DFT results

formula; symmetry; case; functional; remark; result; measured
tetragonal Ga4InPSb4; I-4; -; PET-MAD-S 1.6 (machine-learned potential); -; "modulus of rigidity (Hill average) 29.97 GPa; E_Hill 75.02 GPa; elastic stiffness constant C11 83.65 GPa; elastic stiffness constant C12 30.28 GPa; elastic stiffness constant C13 36.67 GPa; elastic stiffness constant C33 78.89 GPa"; -
rhombohedral CdScS2 (cadmium scandium sulfide); R-3m; -; HSE; without LO-TO splitting; top zone-centre optical mode 326 cm⁻¹; -
NbMo; Imma; -; optB88-vdW; -; "DOS near EF (about ±0.2 eV) 0.610 states/eV per atom; mean Fermi speed 6.713 10⁵ m/s"; -
RuSi4P4; P1; -; MACE-MPA-0 (machine-learned potential); -; lowest zone-center optical phonon frequency (negative if imaginary) 157.8 cm⁻¹; -
Heusler Co2MnSi; -; -; LDA; -; net spin moment 1.25 μB per atom; saturation moment per atom 1.268 μB (L2_1 full Heusler, 4 K, neutron diffraction)
hexagonal BiFTe; P6_3mc; -1% isotropic strain within the (0001) plane; GGA-PBEsol; -; "E_strained − E_unstrained 1.285 meV per atom; mean in-plane stress σ∥ (positive = tensile) -0.792 GPa"; -
rhombohedral La2O6SiZn; R-3; -; r²SCAN; -; "D_calc 6.896 g/cc; average nearest-neighbor distance ⟨dNN⟩ 1.957 Å; a-axis lattice constant 5.443 Å; unit-cell edge length c 13.16 Å; Zn-site bond length averaged over the 6 nearest neighbours 2.072 Å"; -
rhombohedral Cs2SnHgBr6 (cesium tin mercury bromide); R-3; +3.6% isotropic strain within the (0001) plane; HISS; -; calculated band gap 1.23 eV; -
tetragonal N3Nb4; -; -; GAM; -; average volume per atom 12.0 Å^3/atom; -
rhombohedral Zn2TiPbO6 (zinc titanium lead oxide); R3; -; r²SCAN+rVV10; -; electron band mass 0.44 m_0; -
tetragonal La2PtO2 (lanthanum platinum oxide); I4/mmm; -; SevenNet-l3i5 (machine-learned potential); -; "elastic stiffness constant C11 128.2 GPa; elastic stiffness constant C12 51.89 GPa; elastic stiffness constant C13 38.17 GPa; elastic stiffness constant C33 92.57 GPa; elastic stiffness constant C44 -4.52 GPa"; -
tetragonal CNbOZr; P4/mmm; keeping the ZrNbCN lattice; r²SCAN; -; "ab-plane ρ × λ 6.103 10⁻¹⁶ Ω m²; ρλ along the c-axis 13.68 10⁻¹⁶ Ω m²"; -